Simulation summary

| crystal | symmetry | functional | remark | result | expt. |
|---|---|---|---|---|---|
| Cu4Cd2Sn2Te7S | Cm | PET-OMAD-S (machine-learned potential) | - | Voigt–Reuss–Hill shear modulus 17.57 GPa; Hill-averaged Young's modulus 47.20 GPa; highest phonon frequency at q = 0 for the cell used in the calculation 279.2 1/cm; enthalpy of mixing ΔH_mix from the I-42m end members Cu2CdSnTe4 and Cu2CdSnS4 11.35 meV/atom; Poisson's ratio (Voigt–Reuss–Hill average) 0.343; longitudinal acoustic velocity (polycrystalline average) 3.495 km/s | - |
| ordered InTe0.5Se0.5 | P63mc | rev-vdW-DF2 | - | Voigt–Reuss–Hill shear modulus 12.14 GPa; Hill-averaged Young's modulus 30.97 GPa; C11 52.48 GPa; C12 16.53 GPa; C13 11.00 GPa; C33 32.23 GPa | - |
| AgInTe2 | R3m | PET-OMat-S (machine-learned potential) | - | Voigt–Reuss–Hill shear modulus 9.63 GPa; Hill-averaged Young's modulus 26.35 GPa; C11 52.58 GPa; C12 32.69 GPa; C13 20.51 GPa; C33 50.08 GPa | - |
| diamond cubic Si | Fd-3m | DFT (r2SCAN) | - | Voigt–Reuss–Hill shear modulus 68.22 GPa; Hill-averaged Young's modulus 165.6 GPa; C11 167.1 GPa; C12 61.17 GPa; C44 80.82 GPa; Poisson's ratio (Voigt–Reuss–Hill average) 0.214 | shear modulus = 66.7 GPa (298 K, Voigt-Reuss-Hill average), Young's modulus = 165 GPa (single crystal, whisker), C11 = 167.5 GPa (298 K), C12 = 65 GPa (298 K), C44 = 79.51 GPa (single crystal, 298 K, pure, ultrasonic), Poisson's ratio = 0.27 (diamond, single crystal, 300 K) |
| Y2TaNbO8 | P2 | MACE-MPA-0 (machine-learned potential) | - | Voigt–Reuss–Hill shear modulus 61.57 GPa; Hill-averaged Young's modulus 160.8 GPa; highest phonon frequency at q = 0 for the cell used in the calculation 766.2 1/cm; enthalpy of mixing ΔH_mix from the P2/c end members YTaO4 and YNbO4 0.511 meV/atom; Poisson's ratio (Voigt–Reuss–Hill average) 0.306; longitudinal acoustic velocity (polycrystalline average) 5.907 km/s | - |
| rock-salt TiC | Fm-3m | GFN1-xTB (tight binding) | - | Voigt–Reuss–Hill shear modulus 140.6 GPa; Hill-averaged Young's modulus 359.9 GPa; C11 463.5 GPa; C12 177.6 GPa; C44 139.0 GPa; Poisson's ratio (Voigt–Reuss–Hill average) 0.280 | shear modulus = 192.9 GPa (isotropic average), Young's modulus = 450 GPa (fibre), C11 = 500 GPa (cubic, single crystal, 298 K), C12 = 113 GPa, C44 = 178.8 GPa, Poisson's ratio = 0.184 |
| In2AlGaSb4 | I-42m | PBE+D3(BJ) | - | Voigt–Reuss–Hill shear modulus 22.58 GPa; Hill-averaged Young's modulus 57.50 GPa; highest phonon frequency at q = 0 for the cell used in the calculation 291.1 1/cm; enthalpy of mixing ΔH_mix from the P-4m2 end members InAlSb2 and InGaSb2 1.871 meV/atom; Poisson's ratio (Voigt–Reuss–Hill average) 0.274; Vickers hardness HV from an empirical formula 3.409 GPa | - |
| ordered HgSe0.5S0.5 | P-4m2 | PET-MAD-S 1.6 (machine-learned potential) | - | Voigt–Reuss–Hill shear modulus 13.24 GPa; Hill-averaged Young's modulus 36.51 GPa; enthalpy of mixing ΔH_mix from the F-43m end members HgSe and HgS 4.938 meV/atom; Poisson's ratio (Voigt–Reuss–Hill average) 0.378; longitudinal acoustic velocity (polycrystalline average) 2.980 km/s; speed of sound (shear waves, polycrystal) 1.319 km/s | - |
| Sn2S3Te | R-3m | MACE-MPA-0+D3(BJ) (machine-learned potential) | - | Voigt–Reuss–Hill shear modulus 21.30 GPa; Hill-averaged Young's modulus 54.67 GPa; C11 65.54 GPa; C12 24.39 GPa; C13 27.09 GPa; C33 97.16 GPa | - |
| Cs2HgTeS | Pmc21 | PET-MAD-S 1.6 (machine-learned potential) | - | Voigt–Reuss–Hill shear modulus 5.44 GPa; Hill-averaged Young's modulus 14.34 GPa; highest phonon frequency at q = 0 for the cell used in the calculation 348.1 1/cm; enthalpy of mixing ΔH_mix from the Pbam end members Cs2HgS2 and Cs2HgTe2 10.48 meV/atom; Poisson's ratio (Voigt–Reuss–Hill average) 0.318; longitudinal acoustic velocity (polycrystalline average) 2.048 km/s | - |
| Ga3Al2PAs4 | Cm | PET-OMAD-S (machine-learned potential) | - | Voigt–Reuss–Hill shear modulus 37.27 GPa; Hill-averaged Young's modulus 94.44 GPa; highest phonon frequency at q = 0 for the cell used in the calculation 407.3 1/cm | - |
| zinc-blende Si0.5Sn0.5 | - | PET-OMAD-S (machine-learned potential) | - | Voigt–Reuss–Hill shear modulus 30.21 GPa; Hill-averaged Young's modulus 76.88 GPa; C11 83.84 GPa; C12 42.47 GPa; C44 38.95 GPa; Poisson's ratio (Voigt–Reuss–Hill average) 0.272 | - |
| ordered Si0.5Sn0.375Ge0.125 | P-43m | PET-OMat-S (machine-learned potential) | - | Voigt–Reuss–Hill shear modulus 37.56 GPa; Hill-averaged Young's modulus 92.12 GPa; highest phonon frequency at q = 0 for the cell used in the calculation 351.1 1/cm; enthalpy of mixing ΔH_mix from the F-43m end members SiSn and SiGe 21.93 meV/atom; Poisson's ratio (Voigt–Reuss–Hill average) 0.226; Vickers hardness HV from an empirical formula 5.672 GPa | - |
| Ti3CN2 | P-3m1 | PET-MAD-S 1.6 (machine-learned potential) | - | Voigt–Reuss–Hill shear modulus 165.6 GPa; Hill-averaged Young's modulus 407.6 GPa; C11 465.8 GPa; C12 139.9 GPa; C13 155.9 GPa; C33 432.5 GPa | - |
| Y2ScGaN4 | R-3m | MACE-MPA-0 (machine-learned potential) | - | Voigt–Reuss–Hill shear modulus 87.00 GPa; Hill-averaged Young's modulus 223.8 GPa; C11 309.3 GPa; C12 120.7 GPa; C13 89.35 GPa; C33 354.5 GPa | - |
| HfNb2TiO8 | Pmmm | MACE-MPA-0 (machine-learned potential) | - | Voigt–Reuss–Hill shear modulus 77.50 GPa; Hill-averaged Young's modulus 206.8 GPa | - |
| Mg2Zn3CdO6 | Cm | SevenNet-l3i5 (machine-learned potential) | - | Voigt–Reuss–Hill shear modulus 35.82 GPa; Hill-averaged Young's modulus 97.47 GPa; highest phonon frequency at q = 0 for the cell used in the calculation 575.1 1/cm; enthalpy of mixing ΔH_mix from the P3m1 end members MgZn2O3 and MgCd2O3 14.37 meV/atom; Poisson's ratio (Voigt–Reuss–Hill average) 0.361; longitudinal acoustic velocity (polycrystalline average) 5.852 km/s | - |
| ordered Zn0.25Hg0.75Te | P-43m | PBEsol+D3(BJ)-ATM | doubtful: the k-mesh, or the interpolation on it, may be too coarse | Voigt–Reuss–Hill shear modulus 14.08 GPa; Hill-averaged Young's modulus 38.55 GPa; Poisson's ratio (Voigt–Reuss–Hill average) 0.369; longitudinal acoustic velocity (polycrystalline average) 2.962 km/s; speed of sound (shear waves, polycrystal) 1.351 km/s; elastic Debye temperature θD 143.3 K | - |
| AlVC2 | P63mc | PET-OMat-S (machine-learned potential) | - | Voigt–Reuss–Hill shear modulus 60.90 GPa; Hill-averaged Young's modulus 161.7 GPa; C11 274.0 GPa; C12 159.9 GPa; C13 108.7 GPa; C33 173.5 GPa | - |
| Li6Cl4IBr | Cmmm | r²SCAN+D3(BJ) | - | Voigt–Reuss–Hill shear modulus 21.39 GPa; Hill-averaged Young's modulus 52.42 GPa; Poisson's ratio (Voigt–Reuss–Hill average) 0.226; longitudinal acoustic velocity (polycrystalline average) 4.598 km/s; speed of sound (shear waves, polycrystal) 2.737 km/s; elastic Debye temperature θD 338.6 K | - |
| SnBiSbTe4 | R3m | DFT-LDA | - | Voigt–Reuss–Hill shear modulus 27.42 GPa; Hill-averaged Young's modulus 67.74 GPa; C11 85.76 GPa; C12 20.72 GPa; C13 29.83 GPa | - |
| InGa4As5 | Imm2 | DFT (PBE) | doubtful | Voigt–Reuss–Hill shear modulus 36.11 GPa; Hill-averaged Young's modulus 89.62 GPa; Poisson's ratio (Voigt–Reuss–Hill average) 0.241; Vickers hardness HV from an empirical formula 5.452 GPa; longitudinal acoustic velocity (polycrystalline average) 4.540 km/s; speed of sound (shear waves, polycrystal) 2.652 km/s | - |
| PdPt5Ge3 | Amm2 | MACE-MPA-0 (machine-learned potential) | - | Voigt–Reuss–Hill shear modulus 32.26 GPa; Hill-averaged Young's modulus 91.51 GPa; Poisson's ratio (Voigt–Reuss–Hill average) 0.418; longitudinal acoustic velocity (polycrystalline average) 3.879 km/s; speed of sound (shear waves, polycrystal) 1.454 km/s; elastic Debye temperature θD 196.2 K | - |
| Mg2CdZnO4 | C2/m | MACE-MPA-0 (machine-learned potential) | - | Voigt–Reuss–Hill shear modulus 65.91 GPa; Hill-averaged Young's modulus 171.2 GPa; Poisson's ratio (Voigt–Reuss–Hill average) 0.299 | - |